First-principles data

formula	space group	system	experiment	theory	remark	result
Ga5AsSb4	Cm, #8	-	GaAs0.2Sb0.8 (alloy, F-43m): band gap 0.68 eV (polycrystal, 300 K, optical)	HISS+SOC	-	calculated lowest direct band-gap energy E_dir 0.930 eV; directional harmonic mean hole mass ⟨1/mh*⟩⁻¹ 0.103 m_e
BN	Fmm2, #42	under +2.25% shear between [001] and [100]	unstrained BN (hexagonal layered (h-BN), P63/mmc): highest zone-centre phonon 1365 cm⁻¹ (powder, Raman spectroscopy)	GFN1-xTB (tight binding)	without LO-TO splitting	highest phonon wavenumber at q = 0 (without LO–TO splitting) 1268 cm-1